DFT results

When Ce2Co2GeSi5 [Amm2] is calculated with r²SCAN, the DOS near EF (about ±0.4 eV) is 1.238 states/eV per atom, the maximum zone-centre vibrational frequency of the computational cell is 412.2 cm⁻¹ and the formation energy referenced to the I4mm phases of CeCoGe3 and CeCoSi3 is 0.198 meV/atom.

When Al6Pt4RhRu [I4/mmm] is calculated with r²SCAN, the DOS near EF (about ±0.4 eV) is 0.261 states/eV per atom.

Experiment gives MnRu2Sb (Fm-3m) an ordered moment of 4.4 μB (for Mn, neutron diffraction). We ran vdW-DF2 on MnRu2Sb [R-3m] and found that its DOS near EF (about ±0.4 eV) is 0.547 states/eV per atom and its largest atomic spin magnetic moment is 3.615 Bohr magnetons.

We ran r²SCAN on IrPt10Rh [C2/m] (biaxially strained by +4.5% in the (001) plane, cell otherwise fixed) and found that its DOS near EF (about ±0.4 eV) is 1.615 states/eV per atom, its elastic strain energy is 97.60 meV/atom and its half-trace of the in-plane stress tensor (compression negative) is 20.28 GPa.